Calculated properties

Compound	Space group	Case	Method	Remark	Result	measured
Ta5Mo4	I4/mmm	(110) surface, 20.4 Å film	mBEEF	doubtful: it includes the strain energy of another functional's geometry	surface energy 2.68 J/m2	-
tetragonal Ge₁₁Si	P-4m2, #115	neutral Ge vacancy (site 5 of 6), 48-atom host supercell	DFT-r2SCAN	-	mean outward shift of the defect site's first shell of neighbours -0.270 Å; largest shift of a host atom 0.289 Å	-
orthorhombic MgIrP	Pnma, #62	Mg-site Al, sublattice concentration 1/8	rMS-RPBEl	-	density of states within about 0.4 eV of the Fermi level 0.323 states/eV per atom	-
rhombohedral CaPd₄Ga₂Al(10-10) slab	R-3m, #166	3.7-Å-thick slab	DFT-PBEsol	doubtful	density of states within about 0.2 eV of the Fermi level 0.389 states/eV per atom	-
rhombohedral LaBiAl₂O₆	R32, #155	Bi-site Pb, sublattice concentration 1/4	PET-OMat-S (machine-learned potential)	-	substitution energy 0.43 eV	-
triclinic ordered RbTe₀.₅Se₀.₅S₂	P1, #1	-	optB88-vdW	doubtful	hole mass (harmonic mean over directions) 1.107 m_e	-
orthorhombic AgInSe₂	-	-	DFT-HSE06	-	volume 28.3 Å³/atom	AgInSe2 (I-42d): volume = 27.00 Å³/atom (diffraction)
HfTi2Pt4Sb4	I-42m	Zr substituting for Ti, 1 in 8	DFT-r2SCAN	-	lattice constant a 6.281 Å; lattice constant c 12.30 Å; mean distance from the doped site to its 4 nearest neighbours 2.712 Å; change in volume per atom 0.711 %	-